PBEsol predicts that CsRbSnF6 in No. 156 (+2% (10-10) biaxial strain) has an energy relative to the unstrained cell of 0.887 meV/atom and a mean in-plane stress, positive in tension of 0.683 GPa.

PBEsol predicts that WSeO6 in P6/mmm (remark: doubtful) has a density of states within about 0.4 eV of the Fermi level of 0.235 states/eV per atom.

rev-vdW-DF2 gives ordered Sn0.75Ge0.25O in No. 12 (at a pressure of 6 GPa) a longest distance from Ge to its first shell of neighbours of 1.914 Å and a change in volume of -13.75 %.

r2SCAN predicts that Sr2CrO4 in No. 69 (remark: not the ground state) has a net magnetic moment of 0.00 μB per atom.

PBEsol gives rubidium iodide in No. 194 (pressure 1 GPa, wurtzite (B4) input structure) a volume of 55.1 Å³ per atom. Experiment gives RbI (Fm-3m) at ambient pressure a volume of 49.21 Å³/atom (diffraction).

PBEsol gives ordered In0.5Al1.5O3 in No. 146 a bulk modulus of 214 GPa.

PET-OMAD-S (machine-learned potential) gives Si8C7Ge in Pm (-1% biaxial strain in the (001) plane) a volume of 11.2 Å³ per atom.

GFN1-xTB (tight binding) gives NbW6 in No. 69 (uniaxial strain ∥ [001]: +1%) a volume of 17.0 Å³ per atom.

PBE gives Ag2CoSn in No. 25 a formation energy of 0.20 eV per atom.

PBE predicts that ordered NiSe0.5S0.5 in No. 187 has a lattice constant a of 3.570 Å, a lattice constant c of 5.241 Å, a density of 6.559 g/cm³, a mean distance to the nearest neighbour of 2.428 Å, a shortest distance from S to its first shell of neighbours of 2.414 Å and a longest distance from S to its first shell of neighbours of 2.414 Å.

MACE-MPA-0 (machine-learned potential) gives LaFe3Sn2 in P6/mmm a volume of 19.2 Å³ per atom.

HSE06@PBE gives Na3AlP2 in No. 15 a theoretical band gap of 2.20 eV.

PBE+U gives Li4Mn3In3O12 in No. 22 a formation energy of -1.99 eV per atom.

PBE+D3(BJ) gives ordered W0.5Mo0.5S2 in No. 187 (-1.5% (0001) biaxial strain) an energy relative to the unstrained cell of 7.670 meV/atom and a mean in-plane stress, positive in tension of -4.657 GPa.

MACE-MPA-0 (machine-learned potential) gives 2H-CuGaO2 in P63/mmc a volume of 11.5 Å³ per atom. Experiment gives CuGaO2 (R-3m) a volume of 11.32 Å³/atom (diffraction).

PBEsol predicts that NaCu2 in No. 227 has a formation energy of 0.16 eV per atom.